DFT results

GGA-PBEsol gives an antimony dopant on a ruthenium site in orthorhombic KLaO<sub>6</sub>Ru<sub>2</sub> (Amm2, No. 38) (substituted fraction x = 1/6) (remark: doubtful: the moment doesn't fit the electron count, so bands are partly filled on this k-mesh) a total spin magnetic moment of the cell of 1.667 μ_B and a largest local spin magnetic moment μ<sub>spin</sub> of 0.894 μ_B. GGA-PBE predicts that monoclinic GeHfN<sub>8</sub>Si<sub>4</sub> (Pm, No. 6) has a conduction-band effective mass of 0.51 mₑ. GGA-PBE predicts that a sheet of ZrSnSe2Te2 (Pm) (2 layers) (remark: doubtful) has a workfunction of 5.38 eV. GGA-PBEsol gives a (10-10)-oriented trigonal Al<sub>2</sub>CNTi<sub>4</sub> surface (P-3m1, No. 164) (10.4 Å thick film) a mean nearest-neighbor separation of 2.226 Å, a z<sub>max</sub> − z<sub>min</sub> of the slab's atomic positions of 9.208 Å and a minimum atomic pair distance r<sub>min</sub> of 2.002 Å. revPBE predicts that triclinic Al<sub>4</sub>GaInO<sub>12</sub>Sc<sub>2</sub> (P1, No. 1) (remark: doubtful: it includes the strain energy of another functional's geometry) has an E<sub>form</sub> of -2.58 eV per atom. DFT-LDA gives FeB-type TiSi (Pnma) (remark: doubtful: it includes the strain energy of another functional's geometry) an E<sub>form</sub> of -0.86 eV per atom. Experiment gives it a formation enthalpy of -159 kJ/mol. GGA-PBE predicts that monoclinic Ge<sub>4</sub>Pd<sub>3</sub>Pt<sub>5</sub>Si<sub>4</sub> (Cm, No. 8) has an E<sub>form</sub> of -0.55 eV per atom. GGA-PBE predicts that monoclinic H<sub>4</sub>K<sub>2</sub>NP (Pm, No. 6) has an E<sub>form</sub> of -0.31 eV per atom. r²SCAN predicts that a neutral niobium antisite on the lanthanum site in monoclinic Ba<sub>2</sub>LaNbO<sub>6</sub> (C2/m, No. 12) (40 atoms per supercell) has an average outward relaxation of the first-neighbor shell around the defect of -0.268 Å and a maximum atomic displacement in the host lattice of 0.474 Å. SevenNet-l3i5 (machine-learned potential) predicts that a neutral silicon monovacancy (next to 1 Ge and 3 Si) in monoclinic GeSi (Cm, No. 8) (36-atom cell, Ge-rich growth conditions) has an E<sub>form</sub> of 1.72 eV. DFT-LDA predicts that a (0001)-oriented hcp Ag surface (9.5 Å thick film) has a density of states N(E) averaged over approximately E<sub>F</sub> ± 0.2 eV of 0.307 states/eV per atom. GGA-PBEsol gives Lu4Pt2CoNiSb4 (R3m) a mean atomic volume of 21.0 Å^3/atom. AM05 gives a (100)-oriented tetragonal MgO surface (P4<sub>2</sub>/mnm, No. 136) (8.3 Å thick film) (remark: doubtful: it includes the strain energy of another functional's geometry) a surface energy per unit area of 1.02 J m-2. Experimentally, MgO (phase not stated) has a surface energy of 1.2 J/m² ((100) face, 77 K). AM05 predicts that rhombohedral C<sub>2</sub>NbSi (R3m, No. 160) has a density of states N(E) averaged over approximately E<sub>F</sub> ± 0.2 eV of 0.465 states/eV per atom and an average v<sub>F</sub> of 3.354 10⁵ m/s. GGA-PBEsol predicts that a (100)-oriented tetragonal As<sub>2</sub>CaCoNi surface (I-4m2, No. 119) (6.0 Å thick film) has a surface energy per unit area of 1.20 J m-2. GGA-PBE gives a neutral selenium antisite on the tellurium site in trigonal Mg<sub>4</sub>S<sub>2</sub>SeTe (P3m1, No. 156) (32 atoms per supercell) an average outward relaxation of the first-neighbor shell around the defect of -0.146 Å and a maximum atomic displacement in the host lattice of 0.170 Å. GGA-PBE predicts that a neutral molybdenum monovacancy in tetragonal Al<sub>2</sub>Mo (P4/mmm, No. 123) (36 atoms per supercell) has an average outward relaxation of the first-neighbor shell around the defect of -0.036 Å and a maximum atomic displacement in the host lattice of 0.073 Å. B3LYP predicts that an indium dopant on a silicon site in monoclinic GeN<sub>8</sub>Si<sub>2</sub>Sn<sub>3</sub> (C2, No. 5) (substituted fraction x = 1/4) (remark: doubtful) has a calculated largest eigenvalue gap in the neighborhood of the Fermi level of 1.439 eV, a total spin magnetic moment of the cell of 0.500 μ_B and a largest local spin magnetic moment μ<sub>spin</sub> of 0.151 μ_B. PET-OMat-S (machine-learned potential) predicts that a neutral Al vacancy (next to 11 Al, 2 Cu, 1 Pt and 1 Ru) in RuPtCu2Al8 (C222) (36-atom cell, from the pure elements) has an E<sub>form</sub> of 1.31 eV. GGA-PBEsol predicts that a (110)-oriented cubic AlN surface (F-43m, No. 216) (6.2 Å thick film) has a mean nearest-neighbor separation of 1.825 Å, a z<sub>max</sub> − z<sub>min</sub> of the slab's atomic positions of 4.627 Å and a minimum atomic pair distance r<sub>min</sub> of 1.789 Å. r²SCAN gives a sheet of Hf<sub>2</sub>S<sub>6</sub>Zr a mean in-plane stiffness (2D Young's modulus) of 82.63 N/m. GGA-PBEsol gives As substituting for Te in a sheet of TlGaSeTe (11.1% As) a separation of the outermost nuclei along the surface normal of 5.309 Å, an average of the 3 shortest interatomic distances from the doping site of 2.638 Å and a per-atom area change ΔA/A<sub>0</sub> of -2.361 %. GGA-PBEsol gives a sheet of Bi<sub>3</sub>SbSe<sub>2</sub>Te<sub>4</sub> (remark: doubtful) a VBM depth below vacuum of 5.26 eV. HSEsol gives GaAl3N4 (P-43m) a calculated largest eigenvalue gap in the neighborhood of the Fermi level of 4.562 eV and a calculated E<sub>gap</sub> (HOMO-LUMO) of 4.562 eV. Experimentally, Al0.75Ga0.25N (alloy, wurtzite, P63mc) has a band gap of 5.25 eV (film, 300 K, deep-UV photoluminescence). GGA-PBE gives a neutral fluorine interstitial defect in orthorhombic O<sub>6</sub>Si<sub>2</sub>Ti (C222, No. 21) (36 atoms per supercell) a maximum atomic displacement in the host lattice of 0.570 Å. GGA-PBE predicts that a neutral aluminum monovacancy (site 2 of 3) in monoclinic Al<sub>3</sub>BP<sub>4</sub> (Cm, No. 8) (32 atoms per supercell) (remark: doubtful: the cell, or its vacuum, may be too small for this result) has a total spin magnetic moment of the cell of 0.969 μ_B and a largest local spin magnetic moment μ<sub>spin</sub> of 0.172 μ_B. GGA-PBEsol gives a neutral gallium antisite on the aluminum site (site 1 of 3) in monoclinic Al<sub>5</sub>GaTi<sub>6</sub> (C2/m, No. 12) (36 atoms per supercell) a density of states N(E) averaged over approximately E<sub>F</sub> ± 0.4 eV of 0.845 states/eV per atom. revPBE predicts that a neutral oxygen interstitial in trigonal LiNbO<sub>3</sub> (40-atom cell, chemical potentials of the pure elements) (remark: doubtful: it includes the strain energy of another functional's geometry) has an E<sub>form</sub> of 2.29 eV. DFT-LDA gives a (11-20)-oriented trigonal CdHgSSe surface (P3m1, No. 156) (6.3 Å thick film) a conduction band minimum below the vacuum level of 4.52 eV. GGA-PBE gives a (100)-oriented orthorhombic IrO<sub>4</sub>Ti surface (Cmmm, No. 65) (9.6 Å thick film) a workfunction of 5.96 eV. DFT-LDA predicts that a fluorine dopant on an oxygen site in hexagonal LiNbO<sub>2</sub> (P6<sub>3</sub>/mmc, No. 194) (substituted fraction x = 1/16) (remark: doubtful) has a total spin magnetic moment of the cell of 0.125 μ_B and a largest local spin magnetic moment μ<sub>spin</sub> of 0.017 μ_B. GGA-PBE predicts that a neutral germanium antisite on the silicon site in tetragonal GeMg<sub>4</sub>Si (P4/mmm, No. 123) (24-atom cell, chemical potentials of the pure elements) has an E<sub>form</sub> of -0.35 eV.